B2 TmZn was studied in HSEsol, where its atomic volume equals 21.1 Å^3/atom. As measured, it has a volume of 21.70 Å³/atom (diffraction).